Compound; Symmetry; System; Method; Result; experiment
PtAu₅; C2/m, no. 12; -; r²SCAN; "shear modulus G 24 GPa; Young's modulus 68 GPa"; -
MnCo₃Ge₂; P3̄m1, no. 164; (0001) face; r²SCAN; "ΔE_H* (r2SCAN) -0.06 eV; ΔE_N* (r2SCAN) 0.10 eV; difference in adsorption energies (H minus N) at the r²SCAN level -0.16 eV"; -
La₄Ti₃O₁₂; R3̄, no. 148; -; r²SCAN; calculated energy band gap 3.45 eV; optical gap 3.9 eV (at an unstated temperature, from a diffuse-reflectance Tauc plot, on a powder)
Li2Cu3Si; R-3m; -; r²SCAN; net magnetic moment μ 0.00 Bohr magnetons per atom; -